- intermetallic WPd8 [I4/mmm]: r²SCAN volume 14.9 Å³ per atom
- Rh2Zn4GeSi [P-6m2]: r²SCAN volume 14.8 Å³ per atom
- lanthanum platinum iodide (LaPtI) [P-3m1]: PET-MAD-S 1.6+D3(BJ) (machine-learned potential) (remark: doubtful: it relaxed to a cell whose proportions differ from the given one's by over 8%) volume 32.1 Å³ per atom
- Cs2CuAgCrTe4 [Cm]: GGA-PBEsol volume 29.8 Å³ per atom
- LaBrI2 [P2_1/m]: HSE volume 37.1 Å³ per atom
- intermetallic Co2PtCu4 [P1]: GGA-PBEsol volume 11.7 Å³ per atom
- TaMo3ReS10 [Cm]: r²SCAN+D3(BJ) volume 18.0 Å³ per atom
- CoIn3 [P42/mnm]: GGA-PBEsol volume 20.1 Å³ per atom [measured: volume 20.68 Å³/atom (diffraction)]
- intermetallic SrCaSn [F-43m]: GGA-PBEsol volume 38.1 Å³ per atom [measured: SrCaSn (Pnma): volume 35.12 Å³/atom (diffraction)]
- layered perovskite distrontium ruthenate [I4/mmm]: r²SCAN volume 13.6 Å³ per atom [measured: volume 13.64 Å³/atom (diffraction)]
- MgInSiN3 [Cc]: GGA-PBEsol volume 12.1 Å³ per atom
- magnesium cadmium mercury selenide (Mg2CdHgSe4) [I-4]: GGA-PBEsol volume 27.3 Å³ per atom
- Rb2RuCl4Br2 [I4/mmm]: MACE-MPA-0 (machine-learned potential) volume 31.3 Å³ per atom
- ordered CoAl0.5Ga1.5 [Pn-3m]: r²SCAN volume 14.6 Å³ per atom
- intermetallic ZrCu3 [P6_3/mmc]: r²SCAN volume 14.5 Å³ per atom
- Si2SO3 [C2]: r²SCAN volume 16.6 Å³ per atom